With DFT-LDA, we obtain for Hf2ZrN (#71) an enthalpy of formation of -1.13 eV per atom.

With MACE-MPA-0 (machine-learned potential), we obtain for ordered Ga0.25Al0.75 (#65) an enthalpy of formation of 0.02 eV per atom.

Calculations on ordered Zr0.25Ti0.75C (#47) with optB88-vdW yield a DOS near EF (about ±0.2 eV) of 0.152 states/eV per atom.

Calculations on GaCl2Br (C2/m) with rVV10 yield a theoretical E_gap of 3.10 eV.

Calculations on CsF2 (#139) with r²SCAN+SOC yield a DOS near EF (about ±0.2 eV) of 0.572 states/eV per atom and a ⟨vF⟩ of 4.079 10⁵ m/s.

Calculations on Ba2RuAlO6 (#225) (+3% shear strain between [110] and [001]) with r²SCAN+D3(BJ)-ATM (remark: not the ground state) yield a net magnetic moment μ of 0.30 μB/atom.

With PET-OMat-S (machine-learned potential), we obtain for sinoite (Si2N2O) a V/N of 12.2 A^3/atom. Experiment gives it a volume of 11.70 Å³/atom (diffraction).

With GGA-PBEsol, we obtain for Sr2Bi2O7 (#74) (remark: doubtful) a directionally averaged hole effective mass (harmonic mean) of 1.918 m_e.

Calculations on ordered TiS1.75Te0.25 (#160) with r²SCAN yield a Voigt–Reuss–Hill shear modulus of 29.22 GPa, a Hill-averaged Young's modulus of 73.17 GPa, a C11 of 84.22 GPa, a C12 of 29.34 GPa and a C13 of 28.57 GPa.

With HISS, we obtain for RbK2InCl4 (P2/m) (-1.5% biaxial strain in the (001) plane) a theoretical E_gap of 4.58 eV.

Calculations on CaAl2As2 (#166) with HLE17 yield a conduction-band effective mass of 0.43 m_e.

Calculations on hexagonal CdTe (+0.5% uniaxial strain along [0001]) with sX-LDA (remark: without LO-TO splitting) yield a top zone-centre optical mode of 148 cm⁻¹. Measurements on unstrained CdTe (F-43m) find a highest zone-centre phonon of 141 cm⁻¹ (Raman scattering).

Calculations on Ti6SnTe2 (#189) with GGA-PBEsol yield a net magnetic moment μ of 0.09 μB/atom.

With GGA-PBEsol, we obtain for MgHgBeS3 (#44) (remark: without LO-TO splitting) a top zone-centre optical mode of 526 cm⁻¹.

Calculations on BaCaBiF (P4/nmm) with GGA-PBEsol (remark: without LO-TO splitting) yield a top zone-centre optical mode of 217 cm⁻¹.

Calculations on Fe2Ni2Al (#166) with TM yield an enthalpy of formation of -0.22 eV per atom.

Calculations on Zr2FeZn (#123) with PBEsol+SOC yield a DOS near EF (about ±0.2 eV) of 0.690 states/eV per atom, a highest spin magnetic moment among all atomic sites of 0.838 μB and a maximum magnitude of the site-projected orbital moment of 0.023 μB.

Calculations on Tl2PtBr4Cl2 (I4/mmm) with r²SCAN yield a conduction-band effective mass of 0.51 m_e.

Calculations on TiTa2W3 (#123) with HSE yield a wavenumber of the lowest-lying optical phonon at the Brillouin zone centre (negative if imaginary) of 59.47 cm⁻¹.

Calculations on KIn2Cu3P2 (#166) with PET-OMAD-S (machine-learned potential) (remark: doubtful: the cell is unstable against strain in DFT) yield a C11 of 29.91 GPa, a C12 of 37.57 GPa, a C13 of 25.67 GPa, a C33 of 38.28 GPa and a C44 of 11.03 GPa.

Calculations on Zn2HfO4 (#55) with DSH yield a theoretical smallest valence-to-conduction band gap at the same k-point of 5.574 eV.

Calculations on AlSiCN (#156) with r²SCAN yield a C33 of 460.1 GPa, a C44 of 127.8 GPa, a Poisson's ratio νH in the Hill approximation of 0.207, an empirical-model Hv of 23.93 GPa, a longitudinal wave velocity of the polycrystalline aggregate of 11.49 km s⁻¹ and a transverse wave speed cT in a polycrystalline solid of 6.987 km s⁻¹.

With HSE, we obtain for K2TeBr4 (#139) (on the lattice of K2TeI4) a theoretical E_gap of 2.79 eV.

With rVV10, we obtain for ZrMoSe2Te2 (#10) a V/N of 25.9 A^3/atom.